{"compound": "LaY3As4", "space_group": "Pm-3m", "method": "PBEsol", "transverse speed of sound in a polycrystal [km/s]": 2.933, "elastic Debye temperature [K]": 331.0}
{"compound": "ScAuSn", "space_group": "No. 194", "method": "PBEsol", "lowest optical phonon at the zone centre (negative if imaginary) [cm⁻¹]": -61.35}
{"compound": "YSi2", "space_group": "P6/mmm", "method": "LDA", "density of states within about 0.2 eV of the Fermi level [states/eV per atom]": 0.614, "mean Fermi velocity [10⁵ m/s]": 6.722}
{"compound": "zinc-blende AlAs", "space_group": "F-43m", "system": "+0.8% uniaxial strain along [001]", "method": "PBEsol", "energy relative to the unstrained cell [meV/atom]": 0.321, "uniaxial stress, positive in tension [GPa]": 0.582}
{"compound": "Na₂Te", "space_group": "No. 225", "method": "PBEsol", "Poisson's ratio (Hill average)": 0.258, "longitudinal speed of sound in a polycrystal [km/s]": 3.439, "transverse speed of sound in a polycrystal [km/s]": 1.963, "elastic Debye temperature [K]": 205.3}
{"compound": "Nb₂Mo", "space_group": "No. 164", "method": "PBEsol", "lowest optical phonon at the zone centre (negative if imaginary) [cm⁻¹]": 175.7, "resistivity from phonons at 300 K (in the basal plane) [μΩ cm]": 7.550, "resistivity from phonons at 300 K (along c) [μΩ cm]": 7.826, "electron-phonon coupling constant λ": 0.472, "electrons' mean free path at 300 K [nm]": 8.079}
{"compound": "hexagonal close-packed Lu", "system": "at 0.5 GPa", "method": "PBEsol", "volume [Å³/atom]": 27.3, "experimental value": "Lu (P63/mmc) at ambient pressure: volume = 29.69 Å³/atom (diffraction)"}
{"compound": "TiPt₂", "space_group": "No. 65", "method": "PBEsol", "formation energy [eV/atom]": -0.89}
{"compound": "ordered In₀.₂₅Ga₀.₇₅Sb", "space_group": "No. 215", "method": "PET-OMAD-S (machine-learned potential)", "formation energy [eV/atom]": -0.10}
{"compound": "wurtzite ZnO", "space_group": "P63mc", "system": "-1% biaxial strain in the (0001) plane", "method": "PBE", "calculated band gap [eV]": 0.81, "experimental value": "unstrained ZnO (P63mc): band gap = 3.37 eV (powder, 10 K, photoluminescence)"}
{"compound": "YTl", "space_group": "No. 221", "system": "on the lattice of MgTl", "method": "PET-OMAD-S (machine-learned potential)", "bulk modulus [GPa]": 92}
{"compound": "rhombohedral AlF₃", "system": "+3% biaxial strain in the (0001) plane", "method": "BLYP", "remark": "doubtful", "energy relative to the unstrained cell [meV/atom]": 9.572, "mean in-plane stress, positive in tension [GPa]": 4.785}
{"compound": "B1 SrSe", "method": "PBEsol", "volume [Å³/atom]": 29.7, "experimental value": "volume = 30.23 Å³/atom (diffraction)"}
{"compound": "zinc-blende ZnS", "system": "at 2.5 GPa", "method": "rSCAN", "mean electron effective mass [m_e]": 0.20, "experimental value": "ZnS (cubic, F-43m) at ambient pressure: electron mass = 0.34 m_e"}
{"compound": "Ga2AlP3", "space_group": "I-4m2", "method": "HSE06@PBE", "calculated band gap [eV]": 2.26}
{"compound": "ordered Ta₀.₅Nb₀.₅C", "space_group": "No. 187", "method": "r2SCAN", "formation energy [eV/atom]": -0.28}
{"compound": "AgCuI₂", "space_group": "No. 140", "method": "PET-OMat-S (machine-learned potential)", "volume [Å³/atom]": 27.3}
{"compound": "fluorite-type SrCl₂", "method": "PBEsol", "density [g/cm³]": 3.196, "mean distance to the nearest neighbour [Å]": 2.991, "lattice constant a [Å]": 6.907, "mean distance from the Sr site to its 8 nearest neighbours [Å]": 2.991, "experimental value": "density = 3.052 g/cm³ (fluorite, 300 K, X-ray), a = 6.977 Å (fluorite type)"}
{"compound": "ordered BeSe₀.₅S₀.₅", "space_group": "No. 115", "system": "4 + 4 superlattice", "method": "HSE06@PBE", "calculated band gap [eV]": 3.34}
{"compound": "wurtzite BN", "method": "PET-OMAD-S (machine-learned potential)", "bulk modulus [GPa]": 366, "experimental value": "bulk modulus = 390 GPa (wurtzite, angle-dispersive XRD)"}
{"compound": "rock-salt SrTe", "space_group": "No. 225", "method": "PBEsol", "calculated band gap [eV]": 1.53, "experimental value": "smallest direct gap = 3.6 eV (optical spectroscopy)"}
{"compound": "Al₂GaP₂As", "space_group": "No. 119", "method": "PBEsol", "volume [Å³/atom]": 21.1}
{"compound": "AlIn₂P₂As", "space_group": "No. 119", "method": "PBEsol", "remark": "doubtful", "mean electronic relative permittivity": 11.23, "mean lattice thermal conductivity at 300 K [W/(m K)]": 18.38, "lattice thermal conductivity across the c axis at 300 K [W/(m K)]": 21.50, "mean lattice thermal conductivity at 300 K with a single isotope of each element [W/(m K)]": 18.41, "long-wavelength refractive index (mean over directions)": 3.351}
{"compound": "TiRh3", "space_group": "Pm-3m", "method": "PBE", "lowest optical phonon at the zone centre (negative if imaginary) [cm⁻¹]": 163.0}
{"compound": "L12 Ag₃Mg", "space_group": "No. 221", "method": "PBEsol", "elastic constant C44 [GPa]": 51.24, "Poisson's ratio (Hill average)": 0.344, "longitudinal speed of sound in a polycrystal [km/s]": 4.049, "transverse speed of sound in a polycrystal [km/s]": 1.975, "elastic Debye temperature [K]": 257.0}
{"compound": "ZnTe", "system": "-0.8% biaxial strain in the (001) plane", "method": "r2SCAN", "volume [Å³/atom]": 28.4, "experimental value": "unstrained ZnTe (F-43m): volume = 28.08 Å³/atom (diffraction)"}
{"compound": "ordered Si₀.₅Ge₀.₅O₂", "space_group": "No. 109", "method": "PBEsol", "longitudinal speed of sound in a polycrystal [km/s]": 9.468, "transverse speed of sound in a polycrystal [km/s]": 5.534, "elastic Debye temperature [K]": 890.4}
{"compound": "TiSi3C4", "space_group": "P-4m2", "system": "+2% biaxial strain in the (001) plane", "method": "PBEsol", "mean electron effective mass [m_e]": 0.39}
{"compound": "ReC₂", "space_group": "No. 194", "method": "PBEsol", "density of states within about 0.2 eV of the Fermi level [states/eV per atom]": 0.384}
{"compound": "Ir", "system": "at 2.5 GPa", "method": "r2SCAN", "density of states within about 0.2 eV of the Fermi level [states/eV per atom]": 0.868, "mean Fermi velocity [10⁵ m/s]": 8.248, "Drude plasma energy (mean over directions) [eV]": 10.85, "resistivity times mean free path, ρλ (mean over directions) [10⁻¹⁶ Ω m²]": 3.722, "experimental value": "Ir (Fm-3m): product of resistivity and mean free path = 3.8 10⁻¹⁶ Ω m² (film, 295 K, by Fuchs' model, Fuchs-Sondheimer fit of resistivity against thickness)"}
{"compound": "Pt2Si", "space_group": "I4/mmm", "method": "SevenNet-l3i5 (machine-learned potential)", "remark": "doubtful: this method may have relaxed the cell to another structure than the given one; without LO-TO splitting", "highest zone-center phonon frequency [cm-1]": 280}
{"compound": "W₃Ag", "space_group": "No. 221", "method": "r2SCAN", "remark": "without LO-TO splitting", "highest zone-center phonon frequency [cm-1]": 214}